Simulation summary

h-BN, -4.5% biaxial strain parallel to (0001)
functional: DFT (LDA)
cell volume per atom: 7.9 A^3/atom
measured: unstrained BN (P63/mmc): volume = 9.04 Å³/atom (diffraction)

cristobalite-like BO4P
functional: PBE+D3
cell volume per atom: 10.6 A^3/atom
measured: volume = 10.38 Å³/atom (diffraction)